Computed values

Task: estimate the MEAM (force field) result for Co3 Ni4 (No. 139) (under uniaxial strain of +1.6% in the [001] direction).
Answer: volume per atom 11.0 Å^3/atom

Experiment gives unstrained La1 O4 Ta1 (Pbca) a volume of 13.66 Å³/atom (diffraction).
Task: estimate the DFT-PBEsol result for La1 O4 Ta1 (No. 61) (biaxially strained by -1.2% in the (001) plane).
Answer: volume per atom 13.5 Å^3/atom